At the DFT-LDA level, ordered Hf₀.₅Ti₀.₅TaSi₂ (space group #25) shows an a of 2.966 Å, a b lattice parameter of 8.332 Å, a c-axis length of 5.031 Å, a ρ of 9.355 g cm⁻³ and a mean nearest-neighbour distance of 2.663 Å.
At the DFT (PBEsol) level, TiV₂MoN₄ (space group #156) (P3m1-ordered, unlike-pair fraction 4%) shows a formation energy per atom of -1.25 eV per atom.
According to SCAN, In₃Cu₅O₄ (space group #6) has a calculated lowest direct band-gap energy E_dir of 0.432 eV.
At the rev-vdW-DF2 level, 2H-tungsten(IV) telluride (under biaxial strain of -4.5% in the (0001) plane) shows a strain energy per atom of 56.15 meV atom⁻¹ and an average in-plane stress (tensile positive) of -8.183 GPa.
According to r2SCAN+D3(BJ), SiSSe (space group #156) has a volume of 19.8 Å^3/atom.
At the DFT (PBEsol) level, GaNi2Cu (space group Fm-3m) (on the lattice of TiNi2Cu) shows a net magnetization of 0.00 μ_B/atom.
According to MACE-MPA-0 (machine-learned potential), LuAlSe₃ (space group #12) has a lowest optical-branch frequency at the BZ center (negative for an imaginary mode) of 38.35 cm-1.
At the rVV10 level, ordered Sn₀.₅Ge₀.₅S (space group #26) (fixed SnGeSe₂ cell) shows a compression modulus of 13 GPa.
According to DFT (PBE), ordered Sn₀.₂₅Si₀.₂₅Ge₀.₅ (space group #160) has a near-Fermi-level density of states (DOS, window half-width ≈ 0.2 eV) of 0.056 states/eV per atom.
According to PBE+D3(BJ), WSTe (space group #160) has an a of 3.327 Å, a c-axis length of 19.31 Å, a ρ of 9.246 g cm⁻³, a mean nearest-neighbour distance of 2.523 Å, a minimum first-shell coordination distance d_min of S of 2.426 Å and a maximum first-shell bond length around sulfur of 2.426 Å.
At the PET-MAD-S 1.6 (machine-learned potential) level, Na2BaMgP2O8 (space group P-3) (-2.25% biaxial strain in the (0001) plane) shows a volume of 11.7 Å^3/atom. In the lab, unstrained Na2BaMgP2O8 (P-3) shows a volume of 12.17 Å³/atom (diffraction).
According to MACE-MPA-0 (machine-learned potential), Nb₂RuFe (space group #123) has an elastic stiffness constant C44 of 53.60 GPa, a ν_H of 0.401, a polycrystalline longitudinal sound velocity of 5.276 km/s, a transverse wave speed c_T in a polycrystalline solid of 2.141 km/s and a Debye temperature Θ_D from the average sound velocity of 290.5 K.
At the DFT (PBEsol) level, B₅AsSb₄ (space group #160) shows a formation energy per atom of 0.33 eV per atom.
At the HSE06 hybrid DFT level, VHf₂TaO₈ (space group #35) shows a net magnetization of 0.17 μ_B/atom.
According to SevenNet-l3i5 (machine-learned potential), Hf₂PtNiSi₂ (space group #11) has a lowest optical-branch frequency at the BZ center (negative for an imaginary mode) of 63.65 cm-1.
At the DFT (PBEsol) level, BaTiO3 (space group Amm2) shows an average high-frequency dielectric constant of 6.133 and a mean long-wavelength refractive index of 2.477. When it is measured, the refractive index is 2.395 (orthorhombic, at 589 nm, least principal value). When BaTiO3 (P4mm) is measured, the electronic permittivity is 5.8 (from n squared).
At the DFT-LDA level, plumbous oxide (space group #31) shows a calculated band gap of 1.62 eV. Experiment gives PbO (phase not stated) a band gap of 2.8 eV.
At the DFT-LDA level, α-stannous selenide (space group #62) (uniaxial strain ∥ [010]: +1.5%) shows a calculated band gap of 0.51 eV. Experimentally, unstrained SnSe (orthorhombic, Pnma) has a band gap of 0.9 eV.
At the r2SCAN+D3(BJ) level, ScB₇N₈ (space group #8) (remark: doubtful) shows a conduction-band effective mass of 2.96 mₑ.
At the DFT (PBEsol) level, YInBN3 (space group C2/m) shows a ρ of 5.756 g cm⁻³, a mean nearest-neighbour distance of 1.809 Å, an a of 15.55 Å, a b lattice parameter of 3.121 Å, a c-axis length of 6.474 Å and an interaxial angle β in the conventional cell of 109.6 degrees.
At the DFT (PBEsol) level, cesium hexabromoselenate(IV) (space group #225) (under biaxial strain of +1% in the (001) plane) shows a strain energy per atom of 0.378 meV atom⁻¹ and an average in-plane stress (tensile positive) of 0.172 GPa.
According to DFT (PBEsol), cubic cesium tribromogermanate (space group #221) has a lowest optical-branch frequency at the BZ center (negative for an imaginary mode) of -36.87 cm-1.
According to DFT (PBE), MoRu11 (space group R32) (+1% uniaxial strain along [1-100]) has a c-axis length of 25.81 Å, a ρ of 11.96 g cm⁻³, a mean nearest-neighbour distance of 2.652 Å, a minimum first-shell coordination distance d_min of Ru of 2.641 Å, a maximum first-shell bond length around ruthenium of 2.762 Å and an average lateral strain of -0.238 %.
According to PBE+D3(BJ), CdSn₃Cu₂O₆ (space group #99) (under biaxial strain of -2.25% in the (001) plane) has a perpendicular strain ε_⊥ along the (001) normal of 3.076 %.
At the vdW-DF2 level, nickelous oxide (space group #129) shows a near-Fermi-level density of states (DOS, window half-width ≈ 0.4 eV) of 1.030 states/eV per atom.
According to DFT-LDA, ScNbH₂ (space group #47) (remark: doubtful: it includes the strain energy of another functional's geometry) has a formation energy per atom of -0.44 eV per atom.
According to GFN1-xTB (tight binding), β-Ga2O3 (space group C2/m) (-1% biaxial strain in the (100) plane) has a volume of 11.1 Å^3/atom. In experiments on unstrained Ga2O3 (C2/m), the volume is 10.44 Å³/atom (273 K, diffraction).
At the SevenNet-0 (machine-learned potential) level, Nb₃Al₃C₅ (space group #194) shows a compression modulus of 204 GPa.
At the PET-OMAD-S (machine-learned potential) level, ordered In₀.₂₅Ga₀.₂₅Al₀.₅N (space group #82) (at 10 gigapascals) shows a volume of 11.2 Å^3/atom.
At the MACE-MPA-0 (machine-learned potential) level, AuCu₂Sn₃ (space group #8) (under biaxial strain of -1.5% in the (001) plane) shows a strain energy per atom of 2.658 meV atom⁻¹ and an average in-plane stress (tensile positive) of -1.378 GPa.
According to DFT (PBE), Pb2HfSnO6 (space group Pmm2) has a volume of 14.4 Å^3/atom.
At the r2SCAN meta-GGA level, Ta3Nb2N5 (space group Amm2) (-0.5% biaxial strain in the (001) plane) shows a maximum first-shell bond length around niobium of 2.249 Å and a perpendicular strain ε_⊥ along the (001) normal of 0.273 %.